First-principles data

## WMo3Te8 (Imm2, no. 44)
rev-vdW-DF2 results
average volume per atom: 25.4 A^3/atom

## RuBi2FeO6 (R3, no. 146)
DFT (r2SCAN) results
electronic density of states near the Fermi level (within about 0.2 eV): 0.595 states/eV per atom
spin polarization near EF: 2.84 %
largest local magnetic moment (spin contribution): 3.925 μ_B

## Sn3Si5 (P-43m, no. 215), under uniaxial strain of +2.4% in the [111] direction, other dimensions fixed
MACE-MPA-0 (machine-learned potential) results
remark: without LO-TO splitting
highest Γ-point phonon frequency: 354 cm^-1

## Al5B2P7 (R3m, no. 160)
DFT (r2SCAN) results
theoretical density: 2.458 g cm⁻³
nearest-neighbor distance averaged over all atoms: 2.199 Å
a: 3.688 Å
cell parameter along the c axis: 64.24 Å
mean first-shell distance at the P site: 2.263 Å

## MgZnO2 (P-6m2, no. 187), under uniaxial strain of +1.6% in the [0001] direction, other dimensions fixed
revPBE+D3(BJ) results
lowest q = 0 optical phonon frequency ν_opt (minus sign if imaginary): 200.2 cm^-1

## lutetium scandium oxide (LuScO3) (R3m, no. 160)
DFT (PBEsol) results
remark: without LO-TO splitting
highest Γ-point phonon frequency: 624 cm^-1

## chalcopyrite zinc silicon diphosphide (I-42d, no. 122)
DFT (PBEsol) results
calculated band gap: 1.17 eV
experiment: band gap 2.1 eV (chalcopyrite)

## Cd6S3Se2Te (P3m1)
DFT (PBE) results
E_form: -0.58 eV atom⁻¹

## Ga2AlAs3 (P3m1, no. 156)
LDA (VWN) results
directional harmonic mean hole mass ⟨1/mh*⟩⁻¹: 0.105 mₑ

## Mg3Zn2O5 (I4/mmm)
TPSS results
remark: doubtful: it includes the strain energy of another functional's geometry
E_form: -2.25 eV atom⁻¹

## WRu2Co (P4/mmm, no. 123)
rSCAN results
electronic density of states near the Fermi level (within about 0.2 eV): 0.792 states/eV per atom
average Fermi velocity: 4.209 10⁵ m/s

## SiO2 (P6222), +0.8% biaxial strain in the (11-20) plane
DFT (PBE) results
relative change in the (11-20) interplanar spacing: -0.818 %

## KLiBi2O6 (R32, no. 155), uniaxial [1-100] strain of -1%
HSE06@PBE results
calculated band gap: 0.87 eV

## HgZnSe2 (R3m), -1% biaxial strain in the (0001) plane
DFT (LDA) results
calculated band gap: 0.00 eV

## manganese(II) aluminate (MnAl2O4) (Fd-3m, no. 227), same cell size and shape as MnV2O4
DFT (r2SCAN) results
nearest-neighbor distance averaged over all atoms: 1.997 Å
⟨dNN⟩ (Al site, 6-fold coordination): 1.982 Å

## Cd2Zn3S3Se2 (R3m, no. 160)
WC results
C13: 40.78 GPa
C33: 111.3 GPa
C44: 14.92 GPa

## GeSi9 (Imm2, no. 44)
DFT (PBEsol) results
directional harmonic mean hole mass ⟨1/mh*⟩⁻¹: 0.208 mₑ

## W3MoO12 (P4), +2% uniaxial strain along [001], other dimensions held
PBE0@PBE results
calculated lowest direct bandgap: 2.937 eV

## Lu4IrAuAg2 (R-3m, no. 166)
PET-OMAD-S (machine-learned potential) results
average volume per atom: 20.5 A^3/atom

## MgZr2TiBi2 (Immm), -1% biaxial strain in the (001) plane
DFT (PBE) results
average volume per atom: 22.8 A^3/atom

## orthorhombic PVO4 (Cmcm, no. 63), (001) in-plane biaxial strain of -1.5%
DFT (PBEsol) results
average volume per atom: 10.5 A^3/atom
experiment: unstrained PVO4 (Cmcm): volume 10.65 Å³/atom (diffraction)

## Co3NiCu3In (P-6m2, no. 187)
DFT (PBEsol) results
E_form: 0.16 eV atom⁻¹

## In4P2AsSb (P-4m2, no. 115)
MACE-MPA-0 (machine-learned potential) results
VRH shear modulus G: 21.40 GPa
Hill Young's modulus EH: 56.77 GPa
C11: 89.18 GPa
C12: 30.74 GPa
C13: 45.64 GPa
C33: 69.01 GPa

## Mo2Al2Cu (I4mm)
SevenNet-0 (machine-learned potential) results
remark: doubtful: it relaxed to a cell whose proportions differ from the given one's by over 8%
E_form: -0.16 eV atom⁻¹

## anatase hafnium(IV) oxide (I41/amd, no. 141)
PBE0 results
calculated band gap: 6.81 eV
experiment: HfO2 (phase not stated): band gap 6.07 eV

## Ba2ZrTiO6 (P4/mmm, no. 123)
DFT (PBEsol) results
average volume per atom: 13.7 A^3/atom

## MgZnTe2 (P3m1, no. 156)
DFT (LDA) results
calculated band gap: 1.27 eV

## VPt2Si3 (Pmc21), +3% biaxial strain in the (001) plane, other dimensions held
MACE-MPA-0 (machine-learned potential) results
strain energy: 28.79 meV atom⁻¹
average in-plane stress (tensile positive): 9.656 GPa

## BiLuO3 (P3m1, no. 156)
MACE-MPA-0 (machine-learned potential) results
bulk modulus B: 144 GPa

## BiSbSe2Te, sheet, +4% uniaxial strain along a shortest lattice vector
DFT (PBEsol) results
strain energy: 7.952 meV atom⁻¹
2D uniaxial stress σ (positive in tension): 2.103 N/m

## CsTiSSe (Pmm2, no. 25)
DFT (r2SCAN) results
remark: doubtful: it includes the strain energy of another functional's geometry
E_form: -1.24 eV atom⁻¹

## ThOs2 (Fd-3m)
AM05 results
electronic density of states near the Fermi level (within about 0.2 eV): 0.849 states/eV per atom